Simulation summary

Task: estimate the SevenNet-l3i5 (machine-learned potential) result for AuCu<sub>3</sub>Sn<sub>4</sub> in #10.
Answer: bulk modulus K 74 GPa

Q: What does rSCAN give for CdO in Fm-3m (remark: doubtful: it includes the strain energy of another functional's geometry)?
A: The formation energy from the elements is -1.3 eV per atom.
Experiment gives it a formation enthalpy of -1.338 eV/atom (fcc, 298 K).

Task: estimate the DFT (PBEsol) result for delafossite copper aluminum dioxide in #166 ((0001) in-plane biaxial strain of +1.6%, no out-of-plane cell relaxation).
Answer: lowest Γ-point phonon frequency excluding acoustic modes (imaginary reported as negative) 154.0 cm⁻¹, ε<sub>∞</sub> (isotropic average) 5.555, directionally averaged long-wavelength refractive index 2.357 and birefringence (n<sub>e</sub> − n<sub>o</sub>) -0.325
When unstrained CuAlO2 (R-3m) is measured, the electronic permittivity is 3.6 (single crystal, along c, refractive index from interference fringes).

Q: What does DFT (PBEsol) give for ordered Cd<sub>0.5</sub>Hg<sub>0.5</sub>Te in #115?
A: The bulk modulus K is 42 GPa.

Task: estimate the DFT (PBEsol) result for PtPdAuIn in #25 ((001) in-plane biaxial strain of +1%, no out-of-plane cell relaxation).
Answer: electronic density of states near the Fermi level (within about 0.2 eV) 0.299 states/eV per atom and ⟨v<sub>F</sub>⟩ 8.053 10⁵ m/s

Task: estimate the MACE-MPA-0+D3(BJ) (machine-learned potential) result for HfPtS<sub>4</sub> in #10 (uniaxially strained by +1% along [100]) (remark: without LO-TO splitting).
Answer: maximum zone-center phonon frequency (no LO-TO splitting) 339 cm⁻¹

Q: What does DFT (PBEsol) give for Au5Ag6Al3 in P3m1?
A: The formation energy from the elements is -0.1 eV per atom.

Q: What does PBE+U give for V<sub>2</sub>MnCoAs<sub>2</sub> in #160?
A: The orientationally averaged effective hole mass (harmonic average) is 0.828 m_e.

Q: What does LAK give for KSb<sub>2</sub> in #227 (with the lattice vectors of KBi<sub>2</sub>) (remark: doubtful)?
A: The electronic density of states near the Fermi level (within about 0.2 eV) is 0.849 states/eV per atom.

Task: estimate the r2SCAN meta-GGA result for zinc-blende InSb in F-43m (remark: doubtful: so small a gap may close between the k-points).
Answer: calculated band-gap energy 0.0 eV
In the lab, it shows a band gap of 0.18 eV (sphalerite, at Γ).

Q: What does SevenNet-l3i5 (machine-learned potential) give for NiCu in P-3m1?
A: The formation energy from the elements is 0.0 eV per atom.

Q: What does WC give for VGa<sub>3</sub> in #223 (external pressure of 15 GPa) (remark: not the ground state)?
A: The net magnetic moment μ is 0.1 μB per atom.

Task: estimate the LAK result for BaAl<sub>4</sub> in #139 (uniaxially strained by +1.5% along [001]).
Answer: calculated band-gap energy 0.0 eV

Q: What does r2SCAN+D3(BJ) give for Bi<sub>2</sub>S<sub>3</sub> (bismuth sulphide) in #166 (+0.75% isotropic strain within the (0001) plane)?
A: The unit-cell parameter a is 4.043 angstrom, the c-axis lattice parameter is 27.82 angstrom, the volumetric mass density is 6.501 g/cc, the mean distance to the closest neighbouring atom is 2.779 angstrom, the shortest Bi nearest-neighbour distance is 2.729 angstrom and the maximum distance from Bi to its first-shell neighbors is 2.979 angstrom.
When unstrained Bi2S3 (orthorhombic, Pnma) is measured, the density is 6.78 g/cm³ (298 K).

Task: estimate the r2SCAN meta-GGA result for BiGaO<sub>2</sub>Te in #107.
Answer: volume per atom 18 Å³/atom

Q: What does PET-OMat-S (machine-learned potential) give for Cu<sub>2</sub>O (red copper oxide) in #224 (remark: without LO-TO splitting)?
A: The maximum zone-center phonon frequency (no LO-TO splitting) is 618 cm⁻¹.
In the lab, it shows a highest zone-centre phonon of 605 cm⁻¹ (cuprite, single crystal, infrared reflectance with Kramers-Kronig transformation).

Q: What does PET-OMat-S (machine-learned potential) give for NbSiC<sub>2</sub> in #186?
A: The elastic modulus C<sub>44</sub> is 50.92 GPa.

Q: What does PBEsol0 give for TiO<sub>2</sub> (titanium(IV) oxide) in #154?
A: The calculated E<sub>g</sub> (direct) is 5.870 eV.
Experimentally, TiO2 (anatase, I41/amd) has a smallest direct gap of 3.5 eV.

Q: What does LAK give for FeSi (iron monosilicide) in #198 (with the lattice vectors of RuSi)?
A: The net magnetic moment μ is 1.0 μB per atom.
When unstrained FeSi (phase not stated) is measured, the saturation moment per atom is 0.1 μB (5 K, disordered alloy, per Fe atom, magnetisation measurements).

Q: What does SevenNet-l3i5 (machine-learned potential) give for In<sub>2</sub>NSb in #156?
A: The formation energy from the elements is 0.2 eV per atom.

Task: estimate the SevenNet-l3i5+D3(BJ) (machine-learned potential) result for ordered K<sub>0.8</sub>Na<sub>0.2</sub>Cl in #12 (-2% isotropic strain within the (001) plane).
Answer: volume per atom 28 Å³/atom

Task: estimate the optB86b-vdW result for LaYAl<sub>2</sub>O<sub>6</sub> in #121 (-4.5% uniaxial deformation along [001], cell otherwise fixed) (remark: doubtful).
Answer: orientationally averaged effective hole mass (harmonic average) 1.971 m_e

Q: What does PET-OMAD-S (machine-learned potential) give for GeBiGaSe<sub>4</sub> in #119?
A: The volume per atom is 24 Å³/atom.

Task: estimate the DFT (PBE) result for wurtzite cadmium(II) telluride in #186.
Answer: lowest Γ-point phonon frequency excluding acoustic modes (imaginary reported as negative) 27.33 cm⁻¹

Q: What does MACE-MPA-0 (machine-learned potential) give for SrSn<sub>2</sub>Si<sub>2</sub> in #164?
A: The volume per atom is 27 Å³/atom.

Task: estimate the vdW-DF2 result for Na<sub>2</sub>PbO<sub>2</sub> (sodium plumbite) in #15 (remark: without LO-TO splitting).
Answer: maximum zone-center phonon frequency (no LO-TO splitting) 465 cm⁻¹

Task: estimate the r2SCAN meta-GGA result for Li<sub>3</sub>SrAlTe<sub>4</sub> in #215 (+1% isotropic strain within the (001) plane).
Answer: calculated band-gap energy 1.9 eV

Task: estimate the RPBE result for InAlAs2 in Amm2.
Answer: volume per atom 22 Å³/atom

Q: What does HSE06@PBE give for SnSe in Cmcm (-1.5% uniaxial strain along [100], other dimensions held) (remark: doubtful: the k-points may have missed a band edge, or a crossing of bands)?
A: The calculated band-gap energy is 0.7 eV.
In experiments on unstrained SnSe (Pnma), the band gap is 0.86 eV (300 K, indirect).

Q: What does DFT (PBEsol) give for CrHfCN in #123 (remark: without LO-TO splitting)?
A: The maximum zone-center phonon frequency (no LO-TO splitting) is 660 cm⁻¹.

Q: What does DFT (PBEsol) give for MgScCH in #123?
A: The volume per atom is 11 Å³/atom.

Task: estimate the PBE+D3(BJ) result for Sb (elemental antimony) in #64 (external pressure of 2 GPa).
Answer: unit-cell parameter a 4.308 angstrom, unit-cell parameter b 11.74 angstrom, c-axis lattice parameter 4.426 angstrom, volumetric mass density 7.227 g/cc and mean distance to the closest neighbouring atom 2.871 angstrom
Measurements on Sb (Cmce) find a = 4.3, c = 4.7 Å (film, 2.1 nm, LEED, on the paper's own axes). Measurements on Sb (trigonal, R-3m) at ambient pressure find a density of 6.62 g/cm³ (293 K).